Within DFT-PBEsol, LiLaSb2 [P4/nmm] (-1.5% (001) biaxial strain) is found to have a lattice constant a of 4.276 Å, a c-axis lattice parameter of 11.10 Å, a calculated density of 6.373 g/cm³, a mean nearest-neighbor separation of 2.957 Å, a shortest La–neighbor distance in the first coordination shell of 3.238 Å and a distance from lanthanum to the furthest atom in its first coordination sphere of 3.633 Å.
Ti4Cr2Ge5 [Ibam] was studied in DFT-PBE, where its lattice constant a equals 7.862 Å, its lattice constant b equals 16.55 Å and its c-axis lattice parameter equals 5.050 Å.
Hf2TiMoN4 [R3m] was studied in DFT-PBE, where its lattice constant a equals 3.134 Å, its c-axis lattice parameter equals 30.43 Å, its calculated density equals 10.72 g/cm³, its mean nearest-neighbor separation equals 2.193 Å, its shortest Mo–neighbor distance in the first coordination shell equals 2.196 Å and its distance from molybdenum to the furthest atom in its first coordination sphere equals 2.219 Å.
Within DFT-r2SCAN, ordered InP0.6Sb0.4 [R3m] is found to have a lattice constant a of 4.356 Å, a c-axis lattice parameter of 53.59 Å, a calculated density of 5.150 g/cm³ and a mean nearest-neighbor separation of 2.626 Å.
Within DFT-PBE, Er2Ni3Si5 [Ibam] is found to have a lattice constant a of 9.571 Å, a lattice constant b of 11.06 Å and a c-axis lattice parameter of 5.611 Å.
Within DFT-PBE, CoNiAs2 [P-3m1] is found to have a lattice constant a of 3.608 Å, a c-axis lattice parameter of 5.015 Å, a calculated density of 7.856 g/cm³, a mean nearest-neighbor separation of 2.419 Å, a shortest Ni–neighbor distance in the first coordination shell of 2.457 Å and a distance from nickel to the furthest atom in its first coordination sphere of 2.508 Å.
ZnMn3O7 [R-3] was studied in DFT-PBEsol, where its lattice constant a equals 7.507 Å, its c-axis lattice parameter equals 14.31 Å, its calculated density equals 4.882 g/cm³, its mean nearest-neighbor separation equals 1.874 Å, its shortest O–neighbor distance in the first coordination shell equals 1.844 Å and its distance from oxygen to the furthest atom in its first coordination sphere equals 1.962 Å. In the lab, ZnMn3O7 (R-3) shows a = 7.55, c = 14.22 Å (X-ray diffraction).
Within DFT-PBEsol, CsSb2Se4 [P-1] (+2% (001) biaxial strain) is found to have a lattice constant a of 6.587 Å, a lattice constant b of 7.232 Å, a c-axis lattice parameter of 9.504 Å, a calculated density of 5.376 g/cm³, a mean nearest-neighbor separation of 2.718 Å and a shortest Cs–neighbor distance in the first coordination shell of 3.579 Å.
CaMg3H8 [Immm] (at p = 3 GPa) was studied in DFT-PBEsol, where its lattice constant a equals 6.290 Å, its lattice constant b equals 6.206 Å, its c-axis lattice parameter equals 6.501 Å, its calculated density equals 1.584 g/cm³, its mean nearest-neighbor separation equals 1.918 Å and its shortest H–neighbor distance in the first coordination shell equals 1.859 Å.
BaSrHf2O6 [P4/mmm] (+1% [010] uniaxial strain) was studied in DFT-PBE, where its lattice constant a equals 4.183 Å, its c-axis lattice parameter equals 8.326 Å, its calculated density equals 7.726 g/cm³, its mean nearest-neighbor separation equals 2.248 Å, its shortest Hf–neighbor distance in the first coordination shell equals 2.052 Å and its distance from hafnium to the furthest atom in its first coordination sphere equals 2.111 Å.
Within DFT-PBE, TaNbP2 [Imm2] (+1% biaxial strain in the (001) plane) is found to have a lattice constant a of 3.365 Å, a lattice constant b of 3.380 Å, a c-axis lattice parameter of 11.33 Å, a calculated density of 8.655 g/cm³, a mean nearest-neighbor separation of 2.542 Å and a shortest Ta–neighbor distance in the first coordination shell of 2.543 Å.
TaNbV2N4 [Pmm2] (+3% biaxial strain in the (001) plane) was studied in DFT-PBEsol, where its lattice constant a equals 2.933 Å, its lattice constant b equals 5.663 Å, its c-axis lattice parameter equals 4.823 Å, its calculated density equals 8.949 g/cm³, its mean nearest-neighbor separation equals 2.145 Å and its shortest N–neighbor distance in the first coordination shell equals 2.132 Å.
Within DFT-PBE, TeMoO6 [P4/mmm] is found to have a lattice constant a of 5.373 Å, a c-axis lattice parameter of 3.801 Å, a calculated density of 4.835 g/cm³, a mean nearest-neighbor separation of 1.898 Å, a shortest Mo–neighbor distance in the first coordination shell of 1.896 Å and a distance from molybdenum to the furthest atom in its first coordination sphere of 1.900 Å.
Within DFT-PBEsol, Pb2HgS2Se [P3m1] is found to have a lattice constant a of 4.142 Å, a c-axis lattice parameter of 9.948 Å, a calculated density of 8.518 g/cm³ and a mean nearest-neighbor separation of 2.873 Å.
Within DFT-PBEsol, Li8GeO6 [R-3] is found to have a lattice constant a of 5.331 Å, a c-axis lattice parameter of 14.69 Å, a calculated density of 3.089 g/cm³, a mean nearest-neighbor separation of 1.916 Å, a shortest Ge–neighbor distance in the first coordination shell of 1.957 Å and a distance from germanium to the furthest atom in its first coordination sphere of 1.957 Å.
TaNb5C6 [R32] (at 3 GPa) was studied in DFT-r2SCAN, where its lattice constant a equals 5.274 Å, its c-axis lattice parameter equals 17.14 Å, its calculated density equals 8.658 g/cm³ and its mean nearest-neighbor separation equals 2.260 Å.
Ta3NbTi2C6 [C2] (at p = 10 GPa) was studied in DFT-PBE, where its lattice constant a equals 5.372 Å, its lattice constant b equals 9.304 Å, its c-axis lattice parameter equals 5.373 Å, its calculated density equals 10.54 g/cm³, its mean nearest-neighbor separation equals 2.173 Å and its shortest C–neighbor distance in the first coordination shell equals 2.157 Å.
ordered AlSb0.5As0.5 [P-4m2] was studied in DFT-PBEsol, where its lattice constant a equals 4.190 Å, its c-axis lattice parameter equals 5.926 Å, its calculated density equals 4.001 g/cm³ and its mean nearest-neighbor separation equals 2.535 Å.
HfSiO4 [I-4m2] (-1.5% biaxial strain in the (001) plane) was studied in DFT (LDA), where its lattice constant a equals 3.627 Å, its c-axis lattice parameter equals 9.883 Å, its calculated density equals 6.912 g/cm³, its mean nearest-neighbor separation equals 1.811 Å, its shortest Si–neighbor distance in the first coordination shell equals 1.745 Å and its distance from silicon to the furthest atom in its first coordination sphere equals 1.839 Å. Measurements on unstrained HfSiO4 (phase not stated) find a density of 6.97 g/cm³.
AuCo4In3 [P-6m2] (at p = 5 GPa) was studied in DFT-PBEsol, where its lattice constant a equals 2.842 Å, its c-axis lattice parameter equals 17.76 Å, its calculated density equals 10.39 g/cm³ and its mean nearest-neighbor separation equals 2.543 Å.
ordered CoGe0.5Si0.5 [P2_1] (-1% [100] uniaxial strain) was studied in DFT-PBEsol, where its lattice constant a equals 4.430 Å, its lattice constant b equals 4.489 Å, its c-axis lattice parameter equals 4.501 Å, its calculated density equals 8.110 g/cm³, its mean nearest-neighbor separation equals 2.317 Å and its shortest Co–neighbor distance in the first coordination shell equals 2.303 Å.
Within DFT-PBE, ordered Si2.25Ge0.75N4 [P1] (-0.5% (100) biaxial strain) is found to have a lattice constant a of 5.757 Å, a lattice constant b of 7.884 Å, a c-axis lattice parameter of 7.904 Å, a calculated density of 3.709 g/cm³, a mean nearest-neighbor separation of 1.748 Å and a shortest N–neighbor distance in the first coordination shell of 1.719 Å.
Within DFT-PBEsol, HfTiN [Cmmm] (-1% (100) biaxial strain) is found to have a lattice constant a of 6.993 Å, a lattice constant b of 7.433 Å, a c-axis lattice parameter of 3.096 Å, a calculated density of 9.922 g/cm³, a mean nearest-neighbor separation of 2.115 Å and a shortest N–neighbor distance in the first coordination shell of 2.083 Å.
Al3B4N7 [Cm] was studied in r2SCAN+rVV10, where its lattice constant a equals 7.317 Å, its lattice constant b equals 6.492 Å, its c-axis lattice parameter equals 7.286 Å, its calculated density equals 2.454 g/cm³, its mean nearest-neighbor separation equals 1.520 Å and its conventional unit-cell parameter β equals 119.6 °.
Li5Rh6Ni2C4 [Cmmm] was studied in DFT-PBE, where its lattice constant a equals 7.976 Å, its lattice constant b equals 16.69 Å and its c-axis lattice parameter equals 2.807 Å.
orthorhombic tridymite (silicon dioxide) [C222_1] (-3% [010] uniaxial strain) was studied in DFT-PBE, where its lattice constant a equals 5.073 Å, its lattice constant b equals 8.655 Å, its c-axis lattice parameter equals 8.547 Å, its calculated density equals 2.127 g/cm³, its mean nearest-neighbor separation equals 1.620 Å and its shortest Si–neighbor distance in the first coordination shell equals 1.615 Å. In the lab, SiO2 (C2221) shows a = 5.034, b = 8.755, c = 8.212 Å (diffraction, on the paper's own axes). In the lab, unstrained SiO2 (α-tridymite, C2221) shows a density of 2.26 g/cm³.
InAlSb2 [P-4m2] (+2% biaxial strain in the (110) plane) was studied in DFT-PBEsol, where its lattice constant a equals 4.485 Å, its c-axis lattice parameter equals 6.450 Å, its calculated density equals 4.935 g/cm³, its mean nearest-neighbor separation equals 2.734 Å, its shortest In–neighbor distance in the first coordination shell equals 2.823 Å and its distance from indium to the furthest atom in its first coordination sphere equals 2.823 Å.
SrCaCu2O4 [I4/mmm] was studied in DFT-PBE, where its lattice constant a equals 5.539 Å, its c-axis lattice parameter equals 6.696 Å, its calculated density equals 5.154 g/cm³, its mean nearest-neighbor separation equals 2.113 Å, its shortest O–neighbor distance in the first coordination shell equals 1.958 Å and its distance from oxygen to the furthest atom in its first coordination sphere equals 1.958 Å.
4H-elemental silver was studied in DFT-PBEsol, where its lattice constant a equals 2.871 Å, its c-axis lattice parameter equals 9.337 Å, its calculated density equals 10.75 g/cm³, its mean nearest-neighbor separation equals 2.863 Å, its shortest Ag–neighbor distance in the first coordination shell equals 2.863 Å and its distance from silver to the furthest atom in its first coordination sphere equals 2.871 Å. In experiments on Ag (P63/mmc), a = 2.886, c = 10 Å (diffraction). In experiments on Ag (Fm-3m), the density is 10.5 g/cm³ (pure).
Co2Ni2Al3 [R-3m] (+2.4% (0001) biaxial strain) was studied in DFT-PBEsol, where its lattice constant a equals 2.712 Å and its distance from cobalt to the furthest atom in its first coordination sphere equals 2.712 Å.
Ti3Se2O4 [C2] was studied in DFT-PBE, where its lattice constant a equals 5.914 Å, its lattice constant b equals 11.40 Å, its c-axis lattice parameter equals 6.769 Å, its calculated density equals 2.667 g/cm³, its mean nearest-neighbor separation equals 1.944 Å and its conventional unit-cell parameter β equals 94.07 °.
Within DFT-r2SCAN, ThTc2Si2 [I4/mmm] (-0.8% biaxial strain in the (001) plane) is found to have a lattice constant a of 4.252 Å, a c-axis lattice parameter of 9.812 Å, a calculated density of 9.063 g/cm³, a mean nearest-neighbor separation of 2.585 Å, a shortest Si–neighbor distance in the first coordination shell of 2.420 Å and a distance from silicon to the furthest atom in its first coordination sphere of 2.593 Å.